Calculated properties

Calculations on tetragonal CoLa2O4 [I4/mmm] (-2% uniaxial strain along [100]) with PET-OMat-S (machine-learned potential) yield a volume per atom of 13 Å^3/atom. When unstrained CoLa2O4 (Cmce) is measured, the volume is 13.50 Å³/atom (diffraction).
With MACE-MPA-0 (machine-learned potential), we obtain for Sn2CaBaO6 [P4/mmm] (-0.8% biaxial strain in the (001) plane) a volume per atom of 14 Å^3/atom.
Calculations on Ga3AsSb2 [I-4m2] with MACE-MPA-0 (machine-learned potential) yield a volume per atom of 28 Å^3/atom.
Calculations on Pb2GeSi [C222] with r2SCAN meta-GGA yield a volume per atom of 25 Å^3/atom.
With GGA-PBEsol, we obtain for Hf3TiO8 [Pmmm] a volume per atom of 10 Å^3/atom.
Calculations on Al5Cu [P-3m1] with DFT-LDA yield a volume per atom of 15 Å^3/atom.
Calculations on EuGe2 [P6/mmm] (+1% biaxial strain in the (0001) plane) with PET-OMat-S (machine-learned potential) yield a volume per atom of 25 Å^3/atom.
Calculations on Pd [Fm-3m] with GGA-PBEsol yield a volume per atom of 15 Å^3/atom. Experimentally, Pd (Fm-3m) has a volume of 14.75 Å³/atom (diffraction).
With GGA-PBE, we obtain for SnCu2SrSe4 [Ama2] a volume per atom of 26 Å^3/atom.
Calculations on Ti2SiTe6 [C2/m] (+1% biaxial strain in the (001) plane) with PBE+D3(BJ) yield a volume per atom of 26 Å^3/atom.
With GGA-PBE, we obtain for Zn2SSe [P3m1] (at 2 GPa) a volume per atom of 21 Å^3/atom.
Calculations on wurtzite ZnTe [P63mc] (+1.5% biaxial strain in the (0001) plane) with PBE+D3(BJ) yield a volume per atom of 29 Å^3/atom. In experiments on unstrained ZnTe (P63mc), the volume is 27.59 Å³/atom (diffraction).
Calculations on Ga2In3P3As2 [R3m] (at 2 GPa) with SevenNet-0 (machine-learned potential) yield a volume per atom of 24 Å^3/atom.
With MACE-MPA-0 (machine-learned potential), we obtain for Fe5Rh4Co [P4/m] a volume per atom of 13 Å^3/atom.
Calculations on ferroelectric NaNO2 (-1% uniaxial strain along [010]) with GGA-PBE yield a volume per atom of 14 Å^3/atom. Measurements on unstrained NaNO2 (Imm2) find a volume of 13.83 Å³/atom (diffraction).
Calculations on In4PAs3 [Cm] with rSCAN yield a volume per atom of 28 Å^3/atom.
With GGA-PBEsol, we obtain for HfSi2O6 [C222] a volume per atom of 17 Å^3/atom.
Calculations on W3Nb2Ta [C2/m] with PET-OMat-S (machine-learned potential) yield a volume per atom of 17 Å^3/atom.
With GFN1-xTB (tight binding), we obtain for GeSi2N4 [R3m] (at 5 GPa) a volume per atom of 9 Å^3/atom.
With DFT-LDA, we obtain for 2H-MoSe2 [P63/mmc] (at 1 GPa) a volume per atom of 19 Å^3/atom.
Calculations on 3C-SiC [F-43m] (+3% biaxial strain in the (111) plane) with RPBE yield a volume per atom of 11 Å^3/atom. As measured, unstrained SiC (F-43m) has a volume of 10.35 Å³/atom (diffraction).
With GGA-PBE, we obtain for Sn2CuAg5 [Pmm2] (-1% uniaxial strain along [010]) a volume per atom of 19 Å^3/atom.
With r2SCAN+rVV10, we obtain for RuO4 [P-43n] (at 2 GPa) a volume per atom of 13 Å^3/atom.
Calculations on AlNiLa2O6 [P4/mmm] with GGA-PBEsol yield a volume per atom of 11 Å^3/atom.